Q: What does r²SCAN+rVV10 give for Ra2MgCl6 [I4/m]?
A: The volume is 26.3 Å³/atom.

Q: What does DFT (r2SCAN) give for ordered MgNiGa1.5Al0.5 [Cm]?
A: The resistivity at 300 K of a square wire 8 nm wide in r2SCAN is 20.2 μΩ cm.

Task: estimate the hybrid DFT (HSE06) result for DyBi2O4I [P4/mmm] (remark: 4f levels left out).
Answer: calculated least direct gap 2.66 eV

Task: estimate the r²SCAN+rVV10 result for YIrC [P42/mmc].
Answer: density 9.95 g/cm³, cohesive energy 7.16 eV/atom and states at Fermi level 0.399 per eV per atom

Task: estimate the DFT (r2SCAN) result for Li2WO3(TeO3) [R3].
Answer: volume 12.2 Å³/atom
When Li2WO3(TeO3) (P21/c) is measured, the volume is 12.21 Å³/atom (293 K, diffraction).

Task: estimate the DFT (r2SCAN) result for MoTc [Pm-3m].
Answer: formation energy 0.07 eV/atom

Q: What does anisotropic Eliashberg theory in PBEsol give for CsCl-type TiBe?
A: The superconducting temperature by anisotropic Eliashberg theory is 0.0 K.

Task: estimate the DFT (r2SCAN) result for BaO [P4/nmm].
Answer: volume 20.5 Å³/atom

Task: estimate the DFT (r2SCAN) result for SeO2 [P212121].
Answer: least direct gap in r2SCAN, from whose bands the model starts 3.56 eV

Task: estimate the DFT (r2SCAN) result for Tm2S3 [Pnma].
Answer: density 6.98 g/cm³ and energy above competing phases 35 meV/atom
In experiments on it, the density is 6.83 g/cm³ (III, Sb2S3 type, single crystal, directly measured density).

Q: What does DFT (r2SCAN) give for Rb2W4O13 [P6] (no spin)?
A: The volume is 14.8 Å³/atom.

Q: What does r²SCAN+rVV10, from the Fermi surface give for MoPb12S2 [R3m]?
A: The mean plasma frequency is 6.59 eV.

Q: What does r²SCAN+rVV10 give for CaSnTe2 [Pm] (remark: without LO-TO splitting)?
A: The highest zone-center phonon frequency is 169 cm-1.

Q: What does DFT (r2SCAN) give for Mg2Au2Al [I4mm]?
A: The calculated band gap is 0.00 eV.

Task: estimate the rev-vdW-DF2 result for PdIBr [P21/c].
Answer: density 6.05 g/cm³

Task: estimate the hybrid DFT (HSE06) result for CaHF [P4/nmm].
Answer: calculated band gap 3.81 eV

Task: estimate the DFT (r2SCAN) result for perovskite CaPdH3 [Pm-3m].
Answer: volume 10.1 Å³/atom

Q: What does DFT (r2SCAN) give for CaNbO3(OH) [Pc]?
A: The density is 4.10 g/cm³, the energy above competing phases is 11 meV/atom and the cohesive energy is 5.90 eV/atom.

Task: estimate the hybrid DFT (HSE06) result for GaSe [P-3m1].
Answer: calculated least direct gap 1.67 eV
When GaSe (ε, P-6m2) is measured, the smallest direct gap is 2.13 eV (single crystal, 4.2 K, magneto-optical absorption).

Task: estimate the DFT (r2SCAN) result for InGeP [P3m1].
Answer: density 4.87 g/cm³, energy above competing phases 32 meV/atom and cohesive energy 3.44 eV/atom

Q: What does r²SCAN, averaged at 300 K give for FeAuSe2 [I-42d]?
A: The mean hole mass is 0.68 mₑ.

Q: What does r²SCAN+D3 give for Ba2N2Te [C2/m]?
A: The net magnetic moment is 0.08 μB/atom.

Task: estimate the RPBE against the same mixture result for Li2PtBi [F-43m] (compare: mixture).
Answer: energy in RPBE above the mixture of its competing phases -5 meV per atom

Task: estimate the DFT (r2SCAN) result for BaSbAsO6 [P312].
Answer: net magnetic moment 0.00 μB/atom

Q: What does DFT (r2SCAN) give for CrNbO4 [Cmmm]?
A: The net magnetic moment is 0.00 μB/atom.

Q: What does DFT (r2SCAN) give for Zr3Pd4As4 [P-43m]?
A: The electronic permittivity is 17.98.

Task: estimate the an independent-particle absorption spectrum (r²SCAN+rVV10, shifted to HSE06's gap) result for CsAuS [Cmcm].
Answer: birefringence at 589 nm 0.416, refractive index at 589 nm 2.24 and calculated height of the onset of absorption above the band gap 0.30 eV

Q: What does r²SCAN+rVV10 give for UV2O8 [Pnma]?
A: The density is 4.82 g/cm³, the energy above competing phases is -10 meV/atom and the cohesive energy is 6.29 eV/atom.
When it is measured, the density is 4.43 g/cm³ (orthorhombic, experimental density).

Q: What does PBEsol, quasi-harmonic to first order give for Y2CO [R-3m]?
A: The mean linear thermal expansion from 300 to 1000 K by PBEsol is 11.7 10⁻⁶/K, the mean linear thermal expansion at 300 K by PBEsol is 10.8 10⁻⁶/K, the mean Grüneisen parameter at 300 K by PBEsol is 1.87 and the thermal pressure coefficient at 300 K by PBEsol is 4.41 MPa/K.

Task: estimate the r²SCAN, for the best-conducting or the mean polarisation result for MgHgIn [P4mm].
Answer: energy of the lowest plasmon for the best-conducting or the mean polarisation 10.17 eV

Task: estimate the DFT-PBEsol result for huntite-type YAl3(BO3)4 (temperature: 300).
Answer: lattice thermal conductivity along c at 300 K by the Boltzmann equation in PBEsol 9.85 W/(m K)
In experiments on it, the thermal conductivity is 11.591 W/(m K) (single crystal, along c).

Q: What does r²SCAN+rVV10 give for CaBiO3 [R3]?
A: The volume is 14.8 Å³/atom.